First-principles data

When Ca₂LaZn₂ [P4/mbm, no. 127] is calculated with r2SCAN, the V/N is 28.8 Å3/atom.
When Cr₂GaO₆Sc [R3, no. 146] is calculated with r2SCAN+U, the V/N is 10.2 Å3/atom.
When K2B4O5(OH)4·H2O [P-1] is calculated with r2SCAN, the V/N is 10.2 Å3/atom. Experiment gives K2B4O5(OH)4·H2O (P-1) a volume of 10.28 Å³/atom (diffraction).
When AuPdRhZr [Pmmm, no. 47] is calculated with r2SCAN, the V/N is 16.3 Å3/atom.
We ran r2SCAN on Ca₁₃Ga₁₄ [C2/m, no. 12] and found that its V/N is 23.9 Å3/atom.
When K₂PbSnTe₄ [I4̄2m, no. 121] is calculated with r2SCAN+rVV10, the V/N is 35.4 Å3/atom.
When C7H5O2I [P21] is calculated with r2SCAN+rVV10, the V/N is 11.5 Å3/atom. When C7H5O2I (P21) is measured, the volume is 11.98 Å³/atom (153 K, diffraction).
We ran r2SCAN on CN₂OZr₄ [P2/m, no. 10] and found that its V/N is 12.3 Å3/atom.
We ran r2SCAN+rVV10 on La2BiSb [R-3m] and found that its V/N is 35.6 Å3/atom.
When CeIr₂Zn₂₀ [Fd3̄m, no. 227] is calculated with r2SCAN, the V/N is 15.3 Å3/atom.
We ran r2SCAN on CaHf2Pd3 [P4/mmm] and found that its V/N is 19.7 Å3/atom.
When MnPa6Br15 [Im-3m] is calculated with r2SCAN+U+rVV10, the V/N is 32.3 Å3/atom.